{"compound": "NbC", "space_group": "No. 187", "method": "GGA-PBEsol", "volume [Å³/atom]": 11.3, "measured": "NbC (Fm-3m): volume = 11.16 Å³/atom (diffraction)"}
{"compound": "CuPtNiAl3", "space_group": "No. 38", "method": "PET-OMat-S (machine-learned potential)", "volume [Å³/atom]": 13.4}
{"compound": "Hg6S2SeTe3", "space_group": "No. 8", "system": "-2% isotropic strain within the (001) plane", "method": "Stillinger-Weber (force field)", "volume [Å³/atom]": 29.1}
{"compound": "TiWGe", "space_group": "No. 189", "system": "+0.5% isotropic strain within the (11-20) plane", "method": "r2SCAN meta-GGA", "volume [Å³/atom]": 15.8}
{"compound": "Ba2NbSnO6", "space_group": "No. 123", "method": "DFT-LDA", "volume [Å³/atom]": 13.9}
{"compound": "VWO5", "space_group": "No. 107", "method": "r2SCAN meta-GGA", "volume [Å³/atom]": 16.6}
{"compound": "Ge2Si", "space_group": "No. 6", "method": "GFN1-xTB (tight binding)", "volume [Å³/atom]": 23.5}
{"compound": "YSc2In3N6", "space_group": "No. 5", "method": "GGA-PBEsol", "volume [Å³/atom]": 12.4}
{"compound": "BaPbTi2O6", "space_group": "P4/mmm", "system": "-1.5% biaxial strain in the (001) plane", "method": "SevenNet-0 (machine-learned potential)", "volume [Å³/atom]": 12.6}
{"compound": "δ-WN", "space_group": "No. 187", "system": "+2% isotropic strain within the (0001) plane", "method": "GGA-PBE", "volume [Å³/atom]": 10.6, "measured": "unstrained WN (P-6m2): volume = 10.23 Å³/atom (diffraction)"}
{"compound": "CaMg2Sb2", "space_group": "No. 164", "method": "MACE-MPA-0 (machine-learned potential)", "volume [Å³/atom]": 28.9, "measured": "volume = 28.51 Å³/atom (diffraction)"}
{"compound": "Cd2LiGe", "space_group": "No. 216", "method": "r2SCAN meta-GGA", "volume [Å³/atom]": 19.5}
{"compound": "Ru5Rh", "space_group": "No. 164", "system": "+2.4% isotropic strain within the (0001) plane", "method": "PET-OMat-S (machine-learned potential)", "volume [Å³/atom]": 14.3}
{"compound": "Mo2SSe3", "space_group": "No. 156", "system": "-1.5% isotropic strain within the (0001) plane", "method": "DFT-LDA", "volume [Å³/atom]": 18.3}
{"compound": "ZrTiS4", "space_group": "No. 115", "method": "SevenNet-0 (machine-learned potential)", "remark": "doubtful", "volume [Å³/atom]": 19.2}
{"compound": "Hf3Zr2N5", "space_group": "No. 71", "system": "-1.5% [010] uniaxial strain", "method": "PET-OMAD-S (machine-learned potential)", "volume [Å³/atom]": 11.4}